Computed values

- Pb₄S₃Se in I4/mmm, No. 139, As-for-Se substitution (AsSe), 1 in 4: DFT-HSE06 total spin magnetic moment of the cell 1 μB, largest atomic spin magnetic moment 0.214 μB
- Si3Ge3N8 in R3, neutral Ge-on-Si antisite, 28-atom cell, from the pure elements: PBE+D3(BJ) (remark: doubtful: it includes the strain energy of another functional's geometry) E_f 2.37 eV
- (100) GaAlN₂ surface in Pmn2₁, No. 31, 9.5 Å film: GLLB-SC calculated VBM–CBM gap 4.38 eV
- TaTiB₄ in P6/mmm, No. 191, neutral missing Ti atom (VTi), 24-atom cell, from the pure elements: DFT-PBEsol E_f 3.96 eV
- NbSeSBr₂ in C2/m, No. 12: revPBE calculated minimum direct band gap 1.038 eV
- Cd₄Se₃S in P-43m, No. 215: DFT-PBEsol V/N 27.3 A^3/atom
- beta-molybdenum(IV) telluride, 2D slab, 3 layers: DFT-r2SCAN work function Φ 4.57 eV; vs measured: MoTe2 (1T' (monoclinic), P21/m): work function 4.5 eV (film, UPS)
- ZrSnTi₂Se₈, 2D slab: revPBE (remark: doubtful: it includes the strain energy of another functional's geometry) ΔE_mix vs. isostructural 2D ZrTiSe₄ and 2D SnTiSe₄ 12.56 meV per atom
- (010) Ni₂AuAg surface in C2/m, No. 12, 5.5 Å film: DFT-PBE DOS within ~0.2 eV of E_F 1.358 states/eV per atom, DOS spin polarization near E_F -68.09 %, largest atomic spin magnetic moment 0.676 μB
- Sc₅InN₆ in C2/m, No. 12: DFT-PBE (remark: without LO-TO splitting) ω_max(Γ) 606 cm-1
- (100) LaPd₂Sb₂ surface in P4/nmm, No. 129, 6.9 Å film: DFT (LDA) work function Φ 4.33 eV
- (11-20) WC-type niobium mononitride surface, 10.3 Å film: DFT-PBEsol work function Φ 4.13 eV; vs measured: NbN (phase not stated): work function 3.92 eV
- rutile TiO2 in P42/mnm: DFT-PBE calculated VBM–CBM gap 1.86 eV; vs measured: band gap 3.03 eV (rutile)
- RbK₃Hg₂O₄ in Amm2, No. 38: DFT-PBE hole eff. mass (directional harmonic avg.) 2.431 m0
- TiHfCN in P4/mmm, No. 123: PET-OMat-S (machine-learned potential) (remark: without LO-TO splitting) ω_max(Γ) 610 cm-1
- VCr₃Te₆ in R-3, No. 148: PET-OMat-S (machine-learned potential) VRH shear modulus G 32.23 GPa, E_VRH 78.09 GPa, elastic modulus C11 85.85 GPa, elastic modulus C12 25.44 GPa, elastic modulus C13 27.85 GPa, elastic modulus C33 72.50 GPa